{"compound": "monoclinic Cd3HgS3Se", "space_group": "Pm, no. 6", "system": "uniaxial strain ε = +3% along [001]", "method": "PBE", "calculated smallest direct gap [eV]": 0.352}
{"compound": "cubic CoSe", "space_group": "Fm-3m, no. 225", "system": "at a pressure of 3 GPa", "method": "PBEsol", "bulk modulus [GPa]": 162}
{"compound": "zinc-blende ZnTe", "method": "LDA", "density [g/cm³]": 5.949, "mean distance to the nearest neighbour [Å]": 2.596, "lattice constant a [Å]": 5.995, "mean distance from the Zn site to its 4 nearest neighbours [Å]": 2.596, "measured": "density 5.72 g/cm³, a = 6.101 Å (powder, X-ray diffraction)"}
{"compound": "1T-SnS2", "method": "HSE06@PBE", "calculated smallest direct gap [eV]": 2.561, "measured": "smallest direct gap 2.88 eV (CdI2 type (C6), direct transition, optical absorption)"}
{"compound": "monoclinic Fe5CoNi4", "space_group": "C2/m, no. 12", "method": "PET-OMat-S (machine-learned potential)", "lowest optical phonon at the zone centre (negative if imaginary) [cm⁻¹]": 99.72}
{"compound": "orthorhombic BaF2", "space_group": "Pnma", "method": "PET-OMAD-S (machine-learned potential)", "volume [Å³ per atom]": 17.6, "measured": "BaF2 (Fm-3m): volume 19.86 Å³/atom (diffraction)"}
{"compound": "LaTiNO2", "space_group": "I212121", "method": "PBE", "energy of formation [eV per atom]": -2.69}
{"compound": "tetragonal Co3Pt2Ni3", "space_group": "P-4m2, no. 115", "system": "under biaxial strain of +1.6% in the (001) plane", "method": "rSCAN", "calculated band gap [eV]": 0.00}